First-principles data

[a calculation of effective masses (r2SCAN on HSE06's structure, without spin-orbit coupling)] TlAlSe2 (I4/mcm): average effective mass of holes = 0.64 m_0, electron DOS mass = 0.32 m_0, smallest principal value of the conduction-band effective mass tensor = 0.17 m_0, m*e along the heaviest axis = 0.46 m_0, interband spacing to the next-higher band at the electron band edge = 3.06 eV, valence-band DOS effective mass = 1.29 m_0
[DFT-PBEsol] LiScHf2N4 (I-4m2): enthalpy of formation = -1.72 eV per atom
[DFT-r2SCAN] LiNi2P2 (I4/mmm): lowest plasma frequency ωp along any direction = 4.42 eV, maximum directional plasma frequency ωp,max = 4.55 eV, √⟨v_F²⟩ = 4.52 10⁵ m/s, ρ0λ = 11.3 10⁻¹⁶ Ω m², best-axis ρλ product = 11.0 10⁻¹⁶ Ω m², worst-axis ρλ product = 12.0 10⁻¹⁶ Ω m²
[DFT-r2SCAN] MgS (P3m1): magnetic moment = 0.00 μB per atom
[DFT-r2SCAN] Ti6Ru5Cu4 (I4/mmm): enthalpy of formation = -0.56 eV per atom
[DFT (LDA)] Hf5SbTe4 (Amm2): enthalpy of formation = -0.73 eV per atom
[DFT-r2SCAN] CsNbMoO6 (Ima2): static εr = 43.0
[r2SCAN+rVV10] ZnIn4Sb5 (I-4): magnetic moment = 0.00 μB per atom
[DD-r2SCANH with spin-orbit coupling] La2AgSeBr5 (Pm): calculated bandgap energy = 4.19 eV
[DFT-r2SCAN] SmIr3B2 (P6/mmm): atomic volume = 13.6 Å³ per atom
[DFT-r2SCAN] Ni2P3S (P21): magnetic moment = 0.00 μB per atom
[DFT-r2SCAN] ReB2C (C2/m) (remark: the magnetic order is undecided): magnetic moment = 0.14 μB per atom
[DFT-r2SCAN] CaTiO3 (R3c): maximum electromechanical coupling coefficient k_t² = 31.1 %, maximum longitudinal piezoelectric strain coefficient = 40.4 pC/N, maximum longitudinal piezoelectric stress coefficient = 5.97 C/m2, highest e31,f of a substrate-clamped film = 4.25 C/m2, g33,max = 59.1 mV m/N, (e31,f²/ε)_max = 24.4 GPa
[r2SCAN, static, by perturbation theory] Cs2PoSe3 (Cm): powder average of the second-order non-linear coefficient d at zero frequency = 61.65 pm/V, maximum co-polarised NLO coefficient d in the static limit = 143.54 pm/V
[isotropic Eliashberg theory in r2SCAN] Sc3Mg2In (P-3m1): isotropic Eliashberg Tc = 0.0 K
[r2SCAN+rVV10] CsIO3 (I-43m): atomic volume = 19.7 Å³ per atom [experiment: CsIO3 (R3m): volume 20.37 Å³/atom (296 K, diffraction)]
[DFT-PBE] YTe7 (Pm-3m): enthalpy of formation = -0.26 eV per atom
[DFT-r2SCAN] Pr3InO (Pm-3m): enthalpy of formation = -1.56 eV per atom
[r2SCAN, of the electrons alone] LiYO2 (R-3m): index of refraction (n) = 1.898, birefringence = 0.185
[DFT-PBEsol] Mo2TcAl2Si4 (C222): magnetic moment = 0.00 μB per atom
[Boltzmann equation in PET-MAD (on a structure that the potential relaxed and DFT didn't)] ZnCN2 (I-4m2), temperature: 300: mean phonon thermal conductivity κph at 300 K from the Peierls-Boltzmann equation with a learned interatomic potential = 7.60 W m-1 K-1, largest eigenvalue of the κl tensor at 300 K (MLIP + BTE) = 8.60 W m-1 K-1, lattice thermal conductivity along the least conductive direction at 300 K (BTE, machine-learned potential) = 5.50 W m-1 K-1, ratio of maximum to minimum directional lattice thermal conductivity at 300 K from the Boltzmann transport equation with a machine learning interatomic potential = 1.58, Tr(κL)/3 of the isotope-pure crystal at 300 K from the phonon Boltzmann equation with an ML interatomic potential = 7.70 W m-1 K-1, avg. phonon linewidth/frequency (300 K, BTE, ML potential) = 4.1 %
[DFT-r2SCAN] RbIrO3 (Cmcm), wavelength: 633, thickness: 10: spectral reflectance at 633 nm = 15 %, −ε′/ε″ (633 nm) = 0.00, CIELAB lightness = 55, a* = -9, CIE 1976 colour parameter b* = -8, metric chroma (C*) = 12
[at 0 K, r2SCAN] KCN (Imm2): max. clamped EO coefficient rij = 2.37 pm/V, highest clamped EO figure of merit n³r = 7.0 pm/V, clamped (n³r/ε)_max with ε along the field = 1.63 pm/V
[DFT-r2SCAN] Sr2Re2O3N3 (R-3m): atomic volume = 12.2 Å³ per atom